Computed values

Compound	Symmetry	System	observed	Functional	Result
Cu3Zr3Te8	R-3m	-	-	r²SCAN	V/N 28.1 Å3/atom
ScBi3S6	Pnnm	-	-	HSE	theoretical Eg 2.31 eV
tetragonal WSrO4	-	-	-	G₀W₀@r2SCAN	theoretical G0W0 band gap 7.06 eV
Hf5Sc3N8	R-3m	-	-	r²SCAN	ρ 10.31 g/cm^3; energy relative to competing phases 1 meV atom⁻¹; cohesive energy per atom 7.24 eV/atom; D(EF) 0.23 per eV per atom
manganotapiolite (Ta2MnO6)	-	-	-	r²SCAN	phonon mean free path at which the normalized cumulative κL reaches 0.5 (BTE with r2SCAN, T = 300 K) 25.1 nm; four-phonon scattering fraction for heat-carrying modes at room temperature from the Boltzmann transport equation with r2SCAN 12.0 %
Al3CaLiN4	I4_1/a	element: Ca	-	r2SCAN, harmonic	min ω_opt(Γ) (r2SCAN, < 0 if imaginary) 32 1/cm; r2SCAN frequency of the highest-lying Γ phonon before the LO-TO correction 887 1/cm; min. cell-doubling phonon freq. (r2SCAN, imaginary as negative) 31 1/cm; largest-magnitude imaginary frequency in the r2SCAN phonon spectrum (shown as negative, 0 if none) 0 1/cm; maximum phonon energy ħω_max (r²SCAN) 904 1/cm; average phonon frequency (r2SCAN) 461 1/cm
HfGe2	Cmcm	-	volume = 18.03 Å³/atom (diffraction)	r²SCAN	V/N 17.8 Å3/atom
Cr4InNiSe8	F-43m	-	-	r²SCAN	modulus of rigidity (G) 32 GPa; tensile modulus 84 GPa